r²SCAN run on rhombohedral sodium lanthanum oxide (NaLaO₂) (R3m, rhombohedral) finished: volume = 16.9 Å³/atom
HISS run on orthorhombic intermetallic Ca₃Cu₂ (Immm, orthorhombic) (remark: doubtful: it relaxed to a cell whose proportions differ from the given one's by over 8%) finished: volume = 29.3 Å³/atom
SOGGA run on orthorhombic Al2 As2 In1 N1 (Imm2, orthorhombic), (100) in-plane biaxial strain of -1.5% finished: volume = 19.1 Å³/atom
r²SCAN+D3(BJ)-ATM run on orthorhombic intermetallic ZrRhPdCu (Pmmm, orthorhombic) finished: volume = 14.9 Å³/atom
optB88-vdW run on Pb4GeTe5 (I4/mmm) finished: volume = 35.1 Å³/atom
GGA-PBEsol run on hexagonal magnesium zinc oxide (MgZnO₂) (P6₃mc, hexagonal) finished: volume = 11.8 Å³/atom
r²SCAN run on orthorhombic lanthanum sulfide (LaS₂) (Pma2, orthorhombic) finished: volume = 23.1 Å³/atom [experiment: LaS2 (Pnma): volume = 22.93 Å³/atom (diffraction)]
r²SCAN run on cubic BaSnO3 (Pm-3m) finished: volume = 14.1 Å³/atom [experiment: volume = 13.87 Å³/atom (diffraction)]